rhombohedral LiIrS₂ (R3̄m, #166) / CAM-B3LYP / calculated minimum vertical band gap: 5.127 eV
rhombohedral CaTaN₂ (R3̄m, #166) / PBEsol / intrinsic resistivity at 300 K: 41 micro-ohm cm
orthorhombic TaNbFe (Imma, #74) / HISS / electronic density of states near the Fermi level (within about 0.2 eV): 0.440 states/eV per atom / Voigt–Reuss–Hill shear modulus: 77.87 GPa / Hill-averaged Young's modulus: 210.1 GPa / Hill-averaged Poisson ratio: 0.349 / longitudinal wave speed cL in a polycrystal: 5.320 km s⁻¹ / polycrystalline shear wave velocity: 2.562 km s⁻¹
orthorhombic BeHgZnSe₃ (Imm2, #44) / PBEsol+D3 / volume per atom: 22 Å³/atom
orthorhombic ordered Mg₀.₅Hg₀.₅Se (Pmn2₁, #31) / SCAN+rVV10 / formation energy per atom: -0.7 eV/atom
InGa2AlAs4 (R3m) / PBEsol (remark: doubtful: the gap is so narrow that the bands may be crossed or inverted) / calculated minimum vertical band gap: 0.020 eV
monoclinic AlPO₄ (P2₁, #4), biaxial ε∥ = -2.4%, (001) plane / r²SCAN+D3(BJ)-ATM / strain energy: 2.183 meV/atom / average in-plane stress (tensile positive): -1.053 GPa
B1 GaN, uniaxially strained by +2% along [001] / sX-LDA / calculated bandgap: 1.5 eV; vs measured: unstrained GaN (P63mc): band gap 3.44 eV (direct)
monoclinic Al₂In₂PAsSb₂ (Cm, #8), uniaxially strained by -1% along [100] / r2SCAN / calculated bandgap: 0.2 eV
tetragonal Y₂MoO₆ (I4̄2m, #121), using the Lu₂MoO₆ cell parameters / r2SCAN / calculated minimum vertical band gap: 4.195 eV
Cd3Se2Te (Imm2) / r2SCAN / lowest Γ-point phonon frequency excluding acoustic modes (imaginary reported as negative): 37.86 1/cm
Ag3AuSe2 (R32) / r²SCAN+D4 / calculated bandgap: 1.1 eV; vs measured: Ag3AuSe2 (I4132): band gap 0.9 eV (powder, diffuse reflectance)
MgAl2SnO6 (R3), +1% biaxial strain in the (0001) plane / PBEsol (remark: without LO-TO splitting) / ω_max(Γ): 674 1/cm
CaMg2WO6 (R3) / DD-r²SCANH / calculated bandgap: 6.1 eV
rhombohedral Lu₂ScF₉ (R3̄, #148) / rev-vdW-DF2 / volume per atom: 13 Å³/atom
cubic Laves phase NbCr₂, uniaxially strained by +1.6% along [001] / PBEsol / lowest Γ-point phonon frequency excluding acoustic modes (imaginary reported as negative): 189.2 1/cm
RbIrSe2 (R3m) / LAK / calculated minimum vertical band gap: 1.592 eV
hexagonal InCu (P6₃/mmc, #194) / PET-OMat-S (machine-learned potential) / formation energy per atom: 0.0 eV/atom
rhombohedral LaH₂I (R3̄m, #166) / vdW-DF-cx / lowest Γ-point phonon frequency excluding acoustic modes (imaginary reported as negative): 34.92 1/cm
monoclinic InGa₅Te₃Se₃ (Cm, #8) / PET-OMAD-S+D3(BJ) (machine-learned potential) / lowest Γ-point phonon frequency excluding acoustic modes (imaginary reported as negative): 35.25 1/cm
hexagonal RbScO₂ (P6₃/mmc, #194) / PBEsol / volume per atom: 14 Å³/atom; vs measured: volume 14.63 Å³/atom (diffraction)
cubic BaSrZnWO₆ (F4̄3m, #216) / LDA+U / lowest Γ-point phonon frequency excluding acoustic modes (imaginary reported as negative): -102.0 1/cm
rhombohedral ordered Sn₀.₆Ge₀.₂Si₀.₂ (R3m, #160) / GFN1-xTB (tight binding) / bulk modulus: 64 GPa
tetragonal WCo₂Cu (I4/mmm, #139), using the WRh₂Cu cell parameters / r2SCAN / net magnetization: 0.7 Bohr magnetons per atom